Simulation summary

According to r2SCANh, Mn7Y8CaO24 [#2] has an atomic volume of 11.4 Å³/atom.

According to r2SCAN+rVV10, Sn8Fe2MnNb [#89] has a G of 47 GPa and an E of 119 GPa.

In experiments on CuGaSe2 (I-42d), the volume is 21.76 Å³/atom (293 K, diffraction). According to r2SCAN, chalcopyrite copper gallium selenide has an atomic volume of 21.8 Å³/atom.

According to r2SCAN, InNi4Y [#186] has a G of 57 GPa and an E of 152 GPa.

According to r2SCAN+rVV10, the (010) facet of GaZn3S4Cl [#36] has a surface energy σ of 0.12 J/m2.

At the HSE06 level, TaHfBaNaO6 [#216] shows a computed direct band gap of 4.43 eV, a ρ of 7.59 g/cm³ and a formation energy with respect to competing phases of 11 meV/atom.

According to r2SCAN, NiCu2Be2 [I4/mmm] has a compression modulus of 171 GPa.

In the lab, GaP (F-43m) shows a shear modulus of 56.5 GPa and a Young's modulus of 140 GPa. According to r2SCAN, 2H-gallium(III) phosphide has a G of 57 GPa and an E of 141 GPa.

According to r2SCAN, Be2B2PN5 [#5] has a compression modulus of 287 GPa.

According to r2SCAN, yttrium metaborate [#60] has a G of 65 GPa and an E of 165 GPa.

At the r2SCAN level, potassium digermanate [#14] shows a net spin moment of 0.00 μB per atom.

According to HSE06, Nb2CuNaS4 [#156] has a computed E_gap of 0.66 eV.

When GeS2 (Fdd2) is measured, the volume is 24.82 Å³/atom (diffraction). At the r2SCAN+rVV10 level, low-temperature germanium(IV) sulfide [#43] shows an atomic volume of 25.4 Å³/atom.

Experimentally, NaTaO3 (orthorhombic perovskite, Pnma) has a formation enthalpy of -1378 kJ/mol (powder, 298 K, oxide melt solution calorimetry with thermochemical cycle). According to r2SCAN+rVV10, tetragonal sodium tantalum oxide has a formation energy per atom of -2.94 eV per atom.

At the r2SCAN level, the (20-1) facet of Sr12Tl10O17 [#12] shows a surface energy σ of 0.08 J/m2.

According to r2SCAN, the (001) surface of BaCu2Te2 [I4/mmm] (another cut) (remark: may be polar) has a surface energy σ of 1.09 J/m2.